orthorhombic ordered Sn0.5Si0.5O2 (space group Cmmm) by PBEsol → density 5.872 g/cm³, mean distance to the nearest neighbour 1.836 Å, lattice constant a 6.271 Å, lattice constant b 6.433 Å, lattice constant c 2.955 Å, mean distance from the Si site to its 6 nearest neighbours 1.828 Å
rocksalt SSc (space group Fm-3m), +1% biaxial strain parallel to (111) by PET-MAD-S 1.6 (machine-learned potential) (remark: without LO-TO splitting) → highest zone-center phonon frequency 319 cm⁻¹
trigonal Nb2Ti (space group P-3m1), using the TiW2 cell parameters by MACE-MPA-0 (machine-learned potential) → shear modulus (Hill average) 32.53 GPa, Young's modulus (Hill average) 93.50 GPa, elastic constant C11 292.2 GPa, elastic constant C12 234.0 GPa, elastic constant C13 228.3 GPa, elastic constant C33 275.5 GPa
cubic Al (space group Fm-3m), under an applied pressure of 3 GPa by PBEsol → bulk modulus 97 GPa [measured: Al (Fm-3m) at ambient pressure: bulk modulus 70 GPa]
tetragonal CdTi (space group P4/nmm), (001) biaxial strain, ε∥ = +3%, ε⊥ = 0 by r²SCAN → density of states within about 0.2 eV of the Fermi level 0.639 states/eV per atom, mean Fermi velocity 3.301 10⁵ m/s, Drude plasma energy (mean over directions) 3.917 eV, Drude plasma energy (in the basal plane) 4.037 eV, Drude plasma energy (along c) 3.665 eV, resistivity times mean free path, ρλ (mean over directions) 16.10 10⁻¹⁶ Ω m²
HfSiC2 (space group P3m1) by PBE → theoretical band gap 1.19 eV
TiWN2 (space group P-6m2) by LDA → formation energy -1.48 eV per atom
rhombohedral RbS2Y (space group R-3m) by PBEsol → density 3.745 g/cm³, mean distance to the nearest neighbour 2.877 Å, lattice constant a 4.019 Å, lattice constant c 22.68 Å, mean distance from the Rb site to its 6 nearest neighbours 3.278 Å [measured: a = 4.044 Å (X-ray diffraction)]
Al5BN6 (space group P31m) by PET-OMAD-S (machine-learned potential) → volume 9.6 Å³ per atom
zincblende HgSe (space group F-43m), under an applied pressure of 2 GPa by PBE+D4 → volume 28.7 Å³ per atom [measured: HgSe (F-43m) at ambient pressure: volume 28.15 Å³/atom (diffraction)]
cubic GeNa2Zn (space group F-43m) by PBEsol → bulk modulus 35 GPa
tetragonal B2NP (space group P-4m2), -0.5% [001] uniaxial strain by HSE06@PBE → theoretical band gap 1.35 eV